DFT results

| formula | space group | system | functional | remark | result | experiment |
|---|---|---|---|---|---|---|
| InLiPdRu | F-43m | - | DFT-PBEsol | - | bulk modulus 136 GPa | - |
| SnY2Zn6 | P-3m1 | - | DFT (LDA) | - | density of states within about 0.2 eV of the Fermi energy 0.626 states/eV per atom | - |
| AgCuGa2S2Se2 | P1 | on the lattice of CuAgIn2S2Se2 | PBEsol0 | - | calculated energy gap 1.78 eV | - |
| In3Te | R-3m | - | LAK | - | density of states within about 0.2 eV of the Fermi energy 0.407 states/eV per atom; Fermi velocity averaged over the Fermi surface 8.629 10⁵ m/s | - |
| BrKO6Pd | P312 | - | DD-RSH-CAM | - | calculated lowest direct bandgap 4.889 eV | - |
| orthorhombic GeNi | - | -3% biaxial strain in the (001) plane | DFT (r2SCAN) | - | lowest ω_opt(Γ) (< 0 if imaginary) 105.4 cm-1 | - |
| Pt2S2Se4Zr | C2/m | - | rVV10 | - | lowest ω_opt(Γ) (< 0 if imaginary) -66.05 cm-1 | - |
| Ge2Mn2STe3 | R3m | - | MACE-MPA-0 (machine-learned potential) | not the ground state | average volume per atom 23.8 Å3/atom | - |
| Cd5Rb | P6/mmm | - | r2SCAN+SOC | - | average volume per atom 27.3 Å3/atom | - |
| AgKO3SZn3 | Cm | - | DFT-PBEsol | doubtful | direction-averaged hole mass mh (harmonic mean) 0.536 mₑ | - |
| Mg5Se2Te4Zn | P3m1 | - | DFT-PBEsol | - | direction-averaged hole mass mh (harmonic mean) 0.388 mₑ; Hill-averaged shear modulus GH 14.09 GPa; Young's modulus (Voigt–Reuss–Hill average) 37.94 GPa; C11 64.08 GPa; C12 31.01 GPa | - |
| AgBi3Se6 | P-1 | - | DFT-PBEsol | - | θD from elastic constants 143.9 K | - |
| N4Nb2TiZr | Pmmm | - | DFT (r2SCAN) | - | average volume per atom 10.8 Å3/atom | - |
| ordered Mg0.5Zn0.5O | R-3m | +3.6% shear strain between [0001] and [11-20] | r2SCAN+rVV10 | - | calculated lowest direct bandgap 3.612 eV | Mg0.5Zn0.5O (alloy, P63mc): band gap 4.5 eV (film) |
| CdZn4S4Se | I-4m2 | - | DFT (r2SCAN) | - | average volume per atom 21.3 Å3/atom | - |
| ordered Hf0.5Zr0.5W2 | F-43m | - | TPSS | - | average volume per atom 18.3 Å3/atom | - |
| Li2ScGaSe4 | I-4 | - | DFT (r2SCAN) | - | effective mass of electrons 0.74 mₑ | - |
| KRhSe2 | R-3m | - | DFT (r2SCAN) | - | calculated density 5.448 g/cc; mean nearest-neighbor separation 2.708 Å; unit-cell edge length a 3.853 Å; c-axis length 21.34 Å; average distance from the K site to its 6 nearest neighbors 3.229 Å | - |
| MoO3-II | P21/m | - | HISS | - | calculated lowest direct bandgap 4.941 eV | MoO3 (orthorhombic alpha-MoO3, Pnma): smallest direct gap 3.2 eV (nanostructure, diffuse reflectance spectroscopy) |
| Ag2AuO4TiTl | P-42m | - | mBEEF | - | calculated lowest direct bandgap 1.245 eV | - |
| Ba3La | Cmmm | on the lattice of Ba3Sr | DFT-PBEsol | - | density of states within about 0.2 eV of the Fermi energy 1.617 states/eV per atom; Fermi velocity averaged over the Fermi surface 2.131 10⁵ m/s | - |
| Mg2PRu2 | P4/mbm | - | hybrid DFT (HSE06) | - | E_f -0.54 eV/atom | - |
| InLiPdTi | F-43m | - | BLYP+SOC | - | average volume per atom 16.9 Å3/atom | - |
| Al3AsSb2 | Pmm2 | - | DFT (r2SCAN) | - | calculated density 4.073 g/cc; mean nearest-neighbor separation 2.560 Å; unit-cell edge length a 4.252 Å; lattice parameter b 12.77 Å; c-axis length 5.999 Å; average distance from the Al site to its 4 nearest neighbors 2.605 Å | - |
| In4S4TeSe | C2/m | - | hybrid DFT (HSE06) | without LO-TO splitting | highest-frequency Γ mode without LO–TO splitting 315 cm-1 | - |
| Cu2NiO4Sn | P2/m | - | DFT-PBEsol | - | E_f -0.94 eV/atom | - |
| Cu3Au-type CdPt3 | - | - | DFT (r2SCAN) | - | calculated density 18.05 g/cc; mean nearest-neighbor separation 2.831 Å; unit-cell edge length a 4.004 Å; average distance from the Cd site to its 12 nearest neighbors 2.831 Å | a = 3.977 Å (α', ordered Cu3Au type) |
| CuHgLiS4Sn | I-4 | - | DFT (r2SCAN) | - | effective mass of electrons 0.15 mₑ | - |
| Co4PtSc | F-43m | - | DFT (r2SCAN) | - | density of states within about 0.2 eV of the Fermi energy 0.965 states/eV per atom; DOS spin polarization near EF -73.04 %; maximum spin magnetic moment on a single atom 1.890 μB | - |
| AsGaPt2Zr2 | I-42d | - | DFT-PBEsol | without LO-TO splitting | highest-frequency Γ mode without LO–TO splitting 240 cm-1 | - |
| GaIn4P2Sb3 | R3m | +1% biaxial strain in the (0001) plane | SevenNet-l3i5+D3(BJ) (machine-learned potential) | - | energy relative to the unstrained structure 1.497 meV/atom; average in-plane stress (σxx + σyy)/2 (tensile > 0) 0.794 GPa | - |
| As2O8SrZr | C2/m | at 8 GPa | hybrid DFT (HSE06) | - | calculated lowest direct bandgap 5.658 eV | - |